Q: What does PBEsol give for TiCo2 (Pnma)?
A: The volume per atom is 11.6 Å3/atom.
Experimentally, TiCo2 (Fd-3m) has a volume of 12.55 Å³/atom (diffraction).

Q: What does HSE06+D3 give for ScBiTe3 (R3m)?
A: The volume per atom is 31.9 Å3/atom.

Task: estimate the r²SCAN result for ordered Hg0.25Cd0.75Te (Cm).
Answer: volume per atom 35.3 Å3/atom

Task: estimate the MACE-MPA-0 (machine-learned potential) result for Au2Cu2SnBi (I4mm).
Answer: volume per atom 19.9 Å3/atom

Q: What does r²SCAN give for FrLuSe2 (R-3m)?
A: The volume per atom is 32.1 Å3/atom.

Task: estimate the PET-OMat-S (machine-learned potential) result for Lu4PdAuCu2 (Pm).
Answer: volume per atom 21.0 Å3/atom

Q: What does r²SCAN give for Mn6BSiGe (P-6)?
A: The volume per atom is 12.4 Å3/atom.

Task: estimate the SevenNet-l3i5 (machine-learned potential) result for ZnInGa (P-1).
Answer: volume per atom 20.7 Å3/atom

Q: What does r²SCAN give for Pd3ZnIn2 (P4/mmm)?
A: The volume per atom is 16.3 Å3/atom.

Task: estimate the optPBE-vdW result for RhAl3 (Pnma).
Answer: volume per atom 16.1 Å3/atom

Q: What does r²SCAN give for Rb3RhClF5 (Cm)?
A: The volume per atom is 23.6 Å3/atom.

Q: What does MACE-MPA-0 (machine-learned potential) give for TaNbSnO6 (C2)?
A: The volume per atom is 13.6 Å3/atom.

Q: What does HSE06 give for cesium uranate (I4/mmm)?
A: The volume per atom is 20.9 Å3/atom.

Task: estimate the r2SCAN+D3(BJ)-ATM result for Ba6PdAg5 (Cmmm).
Answer: volume per atom 32.2 Å3/atom

Q: What does rev-vdW-DF2 give for MgSbSe3 (R-3)?
A: The volume per atom is 26.6 Å3/atom.

Q: What does PET-OMat-S (machine-learned potential) give for Pt2CuGa (P4/mmm)?
A: The volume per atom is 14.4 Å3/atom.

Q: What does MACE-MPA-0 (machine-learned potential) give for zinc peroxide (Pa-3)?
A: The volume per atom is 10.3 Å3/atom.

Q: What does PET-MAD-S 1.6 (machine-learned potential) give for Pb2Si (Fm-3m)?
A: The volume per atom is 29.3 Å3/atom.

Q: What does r2SCAN+SOC give for YTiIr2Al (I-4m2)?
A: The volume per atom is 18.4 Å3/atom.

Task: estimate the HSE06+D3 result for HfTi2S3Se3 (Cm).
Answer: volume per atom 21.9 Å3/atom

Task: estimate the r²SCAN result for Ca3MgMo4O16 (C2).
Answer: volume per atom 12.3 Å3/atom

Task: estimate the MACE-MPA-0 (machine-learned potential) result for Rb4K2AsBi (P3m1).
Answer: volume per atom 46.5 Å3/atom

Q: What does PET-OMat-S+D3(BJ) (machine-learned potential) give for CaBiBS4 (C2/m)?
A: The volume per atom is 22.0 Å3/atom.

Q: What does r²SCAN give for ordered Pb4CdSe0.5S2.5Te2 (Cm)?
A: The volume per atom is 28.7 Å3/atom.